Computed values

tetragonal NaZnSb (sodium zinc antimonide) in P4/nmm (at a pressure of 1 GPa) was studied in DFT-PBEsol, where its unit-cell parameter a equals 4.359 angstrom, its lattice constant c equals 7.311 angstrom, its mass per unit volume equals 5.024 g cm⁻³, its mean NN distance equals 2.875 angstrom, its minimum first-shell distance around Sb equals 2.733 angstrom and its longest center-to-vertex distance in the Sb coordination polyhedron equals 2.733 angstrom. Measurements on NaZnSb (tetragonal PbClF (Cu2Sb) type, P4/nmm) at ambient pressure find a = 4.42, c = 7.478 Å (single crystal, 173 K, single-crystal X-ray diffraction).